Simulation summary

KB3O5 (P21/c, #14) by vdW-DF2 => lattice constant a 9.410 Å, lattice constant b 6.738 Å, lattice constant c 21.322 Å, cell angle β 94.75 degrees
RbBa2P5O15 (Pc, #7) by optB88-vdW => volume 15.1 Å³/atom [lab value: volume 14.94 Å³/atom (173 K, diffraction)]
alpha-Zn3P2 (P42/nmc, #137) by RPBE => formation energy -0.21 eV/atom [lab value: formation enthalpy -165.3 kJ/mol, or -0.34271 eV/atom (298 K)]
NbI5 (P-1, #2) by BLYP (remark: it relaxed far from the starting structure) => lattice constant a 12.702 Å, lattice constant b 13.576 Å, lattice constant c 16.220 Å, cell angle α 113.28 degrees, cell angle β 89.48 degrees, cell angle γ 117.58 degrees [lab value: a = 7.591, b = 10.322, c = 6.977 Å (X-ray diffraction, on the paper's own axes)]
ErFeO3 (Pnma, #62) by r2SCAN+D4 (remark: 4f levels left out) => calculated band gap 1.63 eV [lab value: ErFeO3 (Pnma): band gap 2.1 eV (nanostructure)]
NaBaP3O9 (P212121) by revPBE => calculated band gap 5.32 eV
NiWO4 (P2/c) by AM05 => volume 10.4 Å³/atom [lab value: volume 10.65 Å³/atom (diffraction)]
pyrochlore Y2Ti2O7 (Fd-3m, #227) by LDA => formation energy -3.72 eV/atom [lab value: formation enthalpy -3874 kJ/mol (298 K)]